First-principles data

1. Au₃CaLa₂Pb₃ [Imm2]: DFT-r2SCAN average volume per atom 28.7 Å³/atom
2. BaCdSi [P-6m2]: DFT-r2SCAN average volume per atom 30.0 Å³/atom
3. Cs2TeI6 [P-3m1]: r²SCAN+rVV10 average volume per atom 44.6 Å³/atom
4. O₂₃S₇Sc₄ [P1]: DFT-r2SCAN average volume per atom 14.7 Å³/atom
5. F₃ORu [Immm]: r²SCAN+rVV10 average volume per atom 11.5 Å³/atom
6. SbSiSeS2 [P-1]: rev-vdW-DF2 average volume per atom 24.4 Å³/atom
7. pyrite-type PtSb2 [Pa-3]: r²SCAN+rVV10 average volume per atom 22.7 Å³/atom [measured: volume 22.28 Å³/atom (diffraction)]
8. CsFe₂O₈P₂ [I-4]: DFT-r2SCAN average volume per atom 19.4 Å³/atom
9. YPtSi2 [Cmcm]: DFT-r2SCAN average volume per atom 18.1 Å³/atom
10. double perovskite La₂MoNiO₆: DFT-r2SCAN average volume per atom 12.6 Å³/atom
11. LaO₆SiTa [P1], spin-unpolarized: DFT-PBE average volume per atom 13.5 Å³/atom
12. Ba₂CrO₆Ru [R-3m]: DFT-r2SCAN average volume per atom 13.2 Å³/atom
13. Gd2SiO5 [P21/c]: DFT-r2SCAN average volume per atom 12.9 Å³/atom
14. BCs₃O₃ [Cmcm], spin-unpolarized: DFT-PBE average volume per atom 26.6 Å³/atom
15. URhPdGaGe [P4/nmm]: DFT-r2SCAN average volume per atom 18.2 Å³/atom
16. K₂S₂Sn [P2₁/m]: r²SCAN+rVV10 average volume per atom 34.5 Å³/atom
17. CuLi₃O₄ [Cmcm]: DFT-PBE average volume per atom 9.3 Å³/atom
18. AlEuF₆Li [F-43m]: r²SCAN+rVV10 average volume per atom 11.9 Å³/atom
19. CrGaSe₂ [Fd-3m]: DFT-PBE average volume per atom 20.7 Å³/atom
20. AgAuTi₂ [Pmm2], spin-unpolarized: DFT-r2SCAN average volume per atom 16.7 Å³/atom
21. Mn₂O₄Zn [I4₁/a]: DFT-r2SCAN average volume per atom 10.6 Å³/atom [measured: Mn2O4Zn (I41/amd): volume 10.80 Å³/atom (diffraction)]
22. BiLuO₃ [R-3]: r²SCANh average volume per atom 17.3 Å³/atom
23. Be₄O₅Zn [I-4]: r²SCANh average volume per atom 7.6 Å³/atom
24. KAsSeS [Cm]: rev-vdW-DF2 average volume per atom 28.1 Å³/atom